DFT results

trigonal GeSi5 (P3m1), (11-20) facet, H-passivated thin film, t = 5.8 Å by PBEsol -> valence band maximum below the vacuum level 4.78 eV
cubic AlN (F-43m), (110) facet, 7.7 Å thick by r2SCAN -> valence band maximum below the vacuum level 5.63 eV [expt.: AlN (P63mc): ionisation energy = 9.5 eV (air-exposed epitaxial film, unchanged after sputter and anneal, synchrotron ARUPS)]
rhombohedral PbCdTe2 (R3m), freestanding sheet, number of layers: 1 by HSE06@PBE (remark: doubtful: the k-mesh, or the interpolation on it, may be too coarse) -> valence band maximum below the vacuum level 5.91 eV
Sb2Se3, freestanding sheet by LDA -> valence band maximum below the vacuum level 5.33 eV
rutile HfO2 (P42/mnm), (001) facet, 8.0 Å thick by PBE -> valence band maximum below the vacuum level 5.21 eV
ScAlO3 (R-3), (11-20) surface, 10.0 Å film by r2SCAN -> valence band maximum below the vacuum level 6.58 eV
monoclinic ZrO2, (010) facet, 5.2 Å thick by PBE -> valence band maximum below the vacuum level 3.88 eV
GaSe, freestanding sheet by HSE06@PBE -> valence band maximum below the vacuum level 5.97 eV
orthorhombic WO2F2 (Cmcm), freestanding sheet, thickness of 2 layers by rev-vdW-DF2 -> valence band maximum below the vacuum level 9.00 eV
trigonal ordered InP0.5As0.5 (P3m1), (11-20) facet, 6.4 Å thick by PBE -> valence band maximum below the vacuum level 5.33 eV
orthorhombic ordered Mg0.5Zn0.5F2 (Cmmm), (100) facet, 6.5 Å thick by optB88-vdW -> valence band maximum below the vacuum level 9.65 eV
rhombohedral InGaSeTe (R3m), freestanding sheet, thickness of 2 layers by PBEsol+D3(BJ) (remark: doubtful) -> valence band maximum below the vacuum level 4.88 eV
monoclinic NaSbO2 (C2/c), (001) facet, 6.6 Å thick by vdW-DF-cx -> valence band maximum below the vacuum level 4.68 eV
sphalerite (ZnS), (110) facet, 7.6 Å thick by PBEsol+D3 -> valence band maximum below the vacuum level 6.06 eV [expt.: ionisation energy = 7.5 eV ((110) face, photoemission)]
Mg5CdO6 (C2/m), (100) surface, 4.6 Å film by PBE -> valence band maximum below the vacuum level 3.80 eV
NaNbO3, film, in (10-11) orientation,, thickness ≈ 9 Å, Se substituted for the outermost O by r2SCAN+D3(BJ)-ATM -> valence band maximum below the vacuum level 6.54 eV
rhombohedral GaAlNAs (R3m), (11-20) facet, 3.5 Å thick by PBE -> valence band maximum below the vacuum level 5.43 eV
Ga3As2P (I-4m2), (100) surface, 8.0 Å film by PBE -> valence band maximum below the vacuum level 5.05 eV
rock-salt PbTe (Fm-3m), (001) surface, 9.8 Å film by HSE06@PBE -> valence band maximum below the vacuum level 4.82 eV [expt.: PbTe (Fm-3m): ionisation energy = 5 eV (photoemission threshold)]
3C-SiC (F-43m), (110) surface, 9.2 Å film, hydrogen-capped by r2SCAN -> valence band maximum below the vacuum level 5.27 eV
tetragonal Sr2MgWO6, (100) facet, 8.3 Å thick by LDA -> valence band maximum below the vacuum level 5.36 eV
orthorhombic In3Al2As2Sb3 (Imm2), (100) facet, 6.7 Å thick by PBE -> valence band maximum below the vacuum level 4.70 eV
orthorhombic ordered Ga0.8Al0.2P (Imm2), (100) facet, 7.8 Å thick by HSE06@PBE -> valence band maximum below the vacuum level 5.90 eV
In6SbAs2P3 (P31m), (10-10) surface, 6.5 Å film by PBE -> valence band maximum below the vacuum level 5.16 eV
monoclinic SnGeSb2Se2Te3 (Cm), (010) facet, 5.9 Å thick by rev-vdW-DF2 -> valence band maximum below the vacuum level 4.57 eV
monoclinic Ga2O3, (100) facet, 17.9 Å thick by PBE -> valence band maximum below the vacuum level 7.01 eV
xenotime YPO4, (110) facet, 4.9 Å thick by LDA -> valence band maximum below the vacuum level 7.65 eV
tetragonal LiCuBr2 (P-4m2), freestanding sheet, thickness of 4 layers by rSCAN -> valence band maximum below the vacuum level 5.69 eV
CuPt-ordered Ga0.5Al0.5As, (11-20) facet, 8.0 Å thick by PBE -> valence band maximum below the vacuum level 5.10 eV
cubic diamond (C), (111) facet, H-passivated thin film, t = 10.3 Å by PBEsol -> valence band maximum below the vacuum level 3.47 eV
ordered Sc2Se1.5Te1.5, Te(Se)^0 (6-fold site) in a sheet, 20-atom host supercell by PBE -> valence band maximum below the vacuum level 5.43 eV
trigonal InGaAlAs3 (P3m1), (11-20) facet, 6.2 Å thick by HSE06 -> valence band maximum below the vacuum level 5.50 eV